Simulation summary

| Compound | Space group | Case | Method | Remark | Volume [Å³ per atom] | experiment |
|---|---|---|---|---|---|---|
| Y-Zr-Al compound Y4ZrAl5 | P4/mmm, #123 | - | r2SCAN meta-GGA | - | 22.6 | - |
| NaH2N | P-421m | - | DFT-LDA | - | 8.6 | NaH2N (Fddd): volume = 11.79 Å³/atom (diffraction) |
| ordered Fr3SI0.5Br0.5 | P-6m2, #187 | - | HSE06 hybrid DFT | - | 56.6 | - |
| tetragonal KN3 | I4/mcm | -2% uniaxial strain along [100] | MS1 | - | 16.9 | unstrained KN3 (I4/mcm): volume = 16.62 Å³/atom (diffraction) |
| Cd1 I1 Li1 Te1 | R3m, #160 | - | PBEsol+D3(BJ) | - | 31.7 | - |
| Na2Ca2PAs | P4mm | - | HSE06 hybrid DFT | - | 29.3 | - |
| ordered In1.5Ga1.5As2Bi | P3m1, #156 | - | DFT (PBEsol) | - | 28.4 | - |
| yttrium aluminum nitride (Y3AlN4) | R3m, #160 | - | MS-PBEl | - | 16.4 | - |
| indium aluminum nitride (InAl2N3) | Imm2, #44 | +0.5% equibiaxial strain in (010) | GAM | - | 12.4 | - |
| Ti2HfMo2 | R-3m | - | r2SCAN meta-GGA | - | 17.2 | - |
| ordered ScPt2Zn0.5Cd0.5 | Cmmm, #65 | - | DFT (PBEsol) | doubtful: it relaxed to a cell whose proportions differ from the given one's by over 8% | 16.0 | - |
| lanthanum platinum nickel silicide (LaPtNiSi) | R3m, #160 | - | HISS+SOC | - | 18.8 | - |